Simulation summary

[DFT (r2SCAN)] V₁₃Rh₃ (Pm3̄m): net magnetization = 0.00 μB/atom
[DFT (r2SCAN)] rocksalt CaS: enthalpy of formation = -2.46 eV/atom [measured: formation enthalpy -482 kJ/mol (cubic)]
[AFQMC on cohesion (against r2SCAN)] BaSrYBiO₆ (F4̄3m): ΔE_coh (AFQMC − DFT) = 0.01 eV/atom
[hybrid DFT (HSE06)] ZrNCl (R3̄m): calculated energy band gap = 2.73 eV [measured: band gap 2.5 eV]
[DFT (r2SCAN)] CaScSb (P4/nmm) (remark: the magnetic order is undecided): largest local moment = 0.43 Bohr magnetons, μ_0M = 0.00 T, absolute spin polarisation at the Fermi level = 0.00 %, energy gain of the FM state over the most stable alternative spin configuration = -1 meV per magnetic atom
[DFT (r2SCAN)] Mo2Cr21C6 (Fm-3m) (remark: the magnetic order is undecided): net magnetization = 0.04 μB/atom
[PBEsol+DMFT at 600 K with no U on the anions, paramagnetic] ZnNi9O10 (P-1), double counting: following, bands: pbesol, kelvin: 600: DMFT gap in the paramagnetic phase = 2.15 eV, maximum single-axis long-lived local moment of the paramagnetic phase from DMFT = 1.84 Bohr magnetons, maximum root-mean-square z component of the instantaneous local moment in DMFT = 1.88 Bohr magnetons
[r2SCAN+rVV10] PbTi₃O₇(100) (P2₁/m): specific surface energy = 0.86 J/m²
[r2SCANh] MgTiN2 (R-3m): calculated energy band gap = 1.25 eV
[DFT (r2SCAN)] ErPdCu4 (F-43m) (remark: 4f moments left out): net magnetization = 0.00 μB/atom
[diffusion Monte Carlo on cohesion (with LDA's fixed nodes)] Ba₂ScSbO₆ (Fm3̄m): DMC atomization energy per atom = 5.71 eV/atom
[DFT (r2SCAN)] ilmenite-type LiAsO3 (R-3): mass per unit volume = 4.54 g cm⁻³, energy relative to competing phases = -39 meV/atom, crystal binding energy relative to isolated atoms = 4.31 eV/atom [measured: LiAsO3 (C2/c): density 3.66 g/cm³ (single crystal, pycnometry)]